First-principles data

Ti8Fe6IrPt (I4/mmm); LDA (remark: doubtful: it includes the strain energy of another functional's geometry); E_form: -0.6 eV/atom
Sc4Bi3Te (Cmmm); r²SCAN; E_form: -1.0 eV/atom
tetragonal palladium(II) fluoride, starting from orthorhombic Pnnm; LDA; E_form: -1.2 eV/atom; vs observed: formation enthalpy = -495 kJ/mol (at 298 K, by solution calorimetry)
Cs2CdSnTeSe3 (P21); r²SCAN+D3(BJ)-ATM (remark: doubtful: it includes the strain energy of another functional's geometry); E_form: -1.0 eV/atom
MnPdSeS3 (Cm); SCAN+rVV10; E_form: -0.5 eV/atom
HfTi2Cu (P4/mmm); WC; E_form: 0.0 eV/atom
anatase-type stannic oxide; SevenNet-0 (machine-learned potential); E_form: -1.6 eV/atom; vs observed: SnO2 (cassiterite, P42/mnm): formation enthalpy = -581 kJ/mol (298 K)
MnRh2Ga4 (P4/mmm); GGA-PBEsol; E_form: -0.5 eV/atom
Zn4NiAgGa2 (P4/mmm); HSE06 (remark: doubtful: it includes the strain energy of another functional's geometry); E_form: 0.0 eV/atom
K2GeBr6 (I4/m); GGA-PBEsol; E_form: -1.2 eV/atom
Mo2SSeTe2 (P3m1); rev-vdW-DF2; E_form: -0.5 eV/atom
TiRuNi2Si5 (P3m1); PET-OMat-S (machine-learned potential); E_form: -0.4 eV/atom
Y3GaSe2 (C2/m); GGA-PBEsol (remark: doubtful: it relaxed to a cell whose proportions differ from the given one's by over 8%); E_form: -1.5 eV/atom
Co3NiSe4S4 (C2/m); MS-PBEl (remark: doubtful: it includes the strain energy of another functional's geometry); E_form: -0.3 eV/atom
HfFe4Pd (F-43m); optB88-vdW (remark: doubtful: it includes the strain energy of another functional's geometry); E_form: -0.2 eV/atom
KSc2NbO6 (R3); r²SCAN; E_form: -3.3 eV/atom
Cd3Zn4S5Se2 (R3m); r²SCAN; E_form: -0.8 eV/atom
Au2Ag4Sn3 (P-1); OFR2 (remark: doubtful: it includes the strain energy of another functional's geometry); E_form: 0.0 eV/atom
Fe3Cu2 (R-3m); GGA-PBEsol (remark: not the ground state); E_form: 0.1 eV/atom
W2CrMo (P4/mmm); LDA (remark: doubtful: it includes the strain energy of another functional's geometry); E_form: 0.1 eV/atom
Fe3Al2Si4 (Cmcm); GGA-PBEsol; E_form: -0.5 eV/atom
Rb3ScF6 (Fm-3m); GGA-PBEsol; E_form: -3.3 eV/atom
AgPbSeBr (P4/nmm); r²SCAN+rVV10; E_form: -0.2 eV/atom
MoTi2SSe5 (P3m1); LDA (remark: doubtful: it includes the strain energy of another functional's geometry); E_form: -1.0 eV/atom
Pd5Ni4 (C2/m); PET-OMat-S (machine-learned potential); E_form: 0.0 eV/atom
ZrAgAl (P-62m); WC (remark: doubtful: it includes the strain energy of another functional's geometry); E_form: -0.3 eV/atom
perovskite manganese(II) titanate; GGA-PBEsol (remark: not the ground state); E_form: -2.4 eV/atom; vs observed: MnTiO3 (R-3): formation enthalpy = -1355.6 kJ/mol (298 K)
Ca2MgHgAs4 (I-4m2); GGA-PBEsol; E_form: -0.7 eV/atom
Pb2BiSbTe5 (P1); r²SCAN; E_form: -0.3 eV/atom
AlAsSe (P2_1/m); r²SCAN+D3(BJ); E_form: -0.6 eV/atom
HfTi3Sn2 (P-3m1); SevenNet-l3i5 (machine-learned potential); E_form: -0.3 eV/atom
C6H9BrN2S2 (C2/c); rVV10; E_form: -0.1 eV/atom